Calculated properties

When ordered Cd$_{0.5}$Zn$_{0.5}$O in P3m1 (+2% isotropic strain within the (0001) plane) is calculated with HSE03, the computed min. direct gap is 1.252 eV.
When Cl$_6$Rb$_2$Ti in Fm$\bar{3}$m (at the lattice parameters of Rb$_2$ZrCl$_6$) is calculated with HSE06, the computed min. direct gap is 3.579 eV.
We ran PBE0@PBE on ordered K$_{0.5}$Li$_{0.5}$BiO$_3$ in R32 (at 9 GPa) and found that its computed min. direct gap is 1.899 eV.
When ordered GaP$_{0.125}$As$_{0.75}$Sb$_{0.125}$ in Pmm2 is calculated with HSE06@PBE, the computed min. direct gap is 1.102 eV.
We ran HSE06 on O$_2$Ti in P6$_2$22 and found that its computed min. direct gap is 4.959 eV. Measurements on O2Ti (anatase, I41/amd) find a smallest direct gap of 3.98 eV (experiment quoted from earlier work).
We ran GLLB-SC on ordered Mg$_{0.5}$Zn$_{0.5}$O in P$\bar{4}$m2 (+2.4% biaxial (100) strain at constant perpendicular cell length) and found that its computed min. direct gap is 3.950 eV. In the lab, Mg0.5Zn0.5O (alloy, P63mc) shows a band gap of 4.5 eV (film).
When HfSnS4 in Pc (on the lattice of HfTiS4) is calculated with PBEsol, the computed min. direct gap is 0.458 eV.
When In3GaS4 in P3m1 is calculated with HSE06@PBE, the computed min. direct gap is 1.567 eV.
When CdZnGa4O8 in F-43m (-3.6% biaxial strain in the (110) plane, other dimensions held) is calculated with HSE06@PBE, the computed min. direct gap is 3.998 eV.
We ran PW91 on rhombohedral AlLaO$_3$ (at the lattice parameters of AlInO$_3$) and found that its computed min. direct gap is 3.474 eV. In the lab, unstrained AlLaO3 (R-3c) shows a band gap of 5.6 eV (single crystal, optical measurement).
When CaGaGeH in P3m1 is calculated with HSE06@PBE, the computed min. direct gap is 1.410 eV.
We ran PBE on WMoO6 in Cmmm and found that its computed min. direct gap is 0.260 eV.
We ran PBE+rVV10L on zinc-blende Si$_{0.5}$Ge$_{0.5}$ in F$\bar{4}$3m (-1.2% isotropic strain within the (110) plane) and found that its computed min. direct gap is 1.456 eV.
When BrKO$_3$ in R3m is calculated with HSE06@PBE, the computed min. direct gap is 5.253 eV.
We ran LAK on double perovskite Cl$_6$Cs$_2$InNa and found that its computed min. direct gap is 3.960 eV. When it is measured, the optical gap is 4.9 eV (powder, UV-vis absorption).
We ran GLLB-SC on a 2D slab of ordered W$_{0.5}$Mo$_{0.5}$Te$_2$ (under an in-plane biaxial strain of -0.8%) and found that its computed min. direct gap is 1.543 eV.
We ran HSE06@PBE on AlGa3O6 in R3 (+1.6% biaxial strain in the (10-10) plane) and found that its computed min. direct gap is 4.916 eV. In the lab, Al0.5Ga1.5O3 (alloy, monoclinic beta, C2/m) shows a band gap of 5.15 eV (film, XPS energy loss onset).
We ran WC on GeHfIn$_4$O$_{14}$Si$_2$ in Cm and found that its computed min. direct gap is 2.341 eV.
When ordered Cd$_{0.25}$Hg$_{0.25}$Zn$_{0.5}$S in P3m1 (+1.2% isotropic strain within the (0001) plane) is calculated with PBEsol0, the computed min. direct gap is 2.178 eV.
We ran PBEsol on MgNb$_2$O$_9$PbSr$_2$ in P$\bar{3}$m1 and found that its computed min. direct gap is 2.991 eV.
We ran optB88-vdW on Al7As4Sb3 in R3m (+0.5% biaxial strain in the (0001) plane) and found that its computed min. direct gap is 0.473 eV.
We ran r²SCAN on a sheet of ScAsSe2Te and found that its computed min. direct gap is 1.390 eV.
When LaO$_4$Ta in Cmc2$_1$ (-3.6% biaxial (001) strain at constant perpendicular cell length) is calculated with PBE0@PBE, the computed min. direct gap is 6.093 eV.
We ran HSEsol on a 2D slab of SeTeW and found that its computed min. direct gap is 1.744 eV.
When Rb2SeBr6 in Fm-3m is calculated with LDA, the computed min. direct gap is 1.870 eV.
We ran LDA on ordered W$_{0.25}$Mo$_{0.75}$SeTe in Pm (+2.25% isotropic strain within the (001) plane) and found that its computed min. direct gap is 0.887 eV.
When CaAl2ZrO6 in R32 is calculated with HSE06@PBE, the computed min. direct gap is 5.676 eV.
We ran LDA on Ga$_2$NP in P$\bar{6}$m2 (remark: doubtful: it relaxed to a cell whose proportions differ from the given one's by over 8%) and found that its computed min. direct gap is 0.376 eV.
We ran PBE+D3(BJ) on B$_2$NP in Pmm2 (at 1.5 GPa) and found that its computed min. direct gap is 0.941 eV.
When CuAu-ordered GaAs$_{0.5}$Sb$_{0.5}$ in P$\bar{4}$m2 is calculated with PBE0, the computed min. direct gap is 1.169 eV. In the lab, GaAs0.5Sb0.5 (alloy, F-43m) shows a band gap of 0.81 eV.
We ran PBEsol on N$_2$OSi$_2$ in Cmc2$_1$ (-2.4% isotropic strain within the (010) plane) and found that its computed min. direct gap is 5.337 eV.
When alpha-Ag$_3$O$_4$V is calculated with PBE, the computed min. direct gap is 1.280 eV.